rhombohedral Zn3AlAsTe3 in R3m; HSE06; calculated lowest direct bandgap: 2.18 eV; bandgap calculated with spin–orbit coupling (SOC): 1.93 eV
cubic CCl4 (carbon tetrachloride) in I-43m; r2SCAN+D4; total magnetic moment per atom: 0.00 μ_B/atom
rhombohedral KInMo2O8 in R-3; r²SCAN; total magnetic moment per atom: 0.00 μ_B/atom
monoclinic NaAsSe2 in C2/c; HSE06; calculated lowest direct bandgap: 1.78 eV [experiment: NaAsSe2 (Pc): band gap 1.75 eV (powder, optical absorption edge)]
rhombohedral Hg2Sb2Te3 in R-3m; r2SCAN+rVV10; formation energy: -0.07 eV atom⁻¹
tetragonal ThP2S6 in P42/m; r2SCAN+rVV10; volume per atom: 26.2 Å3/atom
cubic Cs2TlSbBr6 in Fm-3m; HSE06; volume per atom: 42.5 Å3/atom
orthorhombic NaTaS3 in Cmcm; r²SCAN; density: 5.12 g/cm³; ΔE vs. competing phases: 76 meV per atom; cohesive energy Ec: 4.73 eV atom⁻¹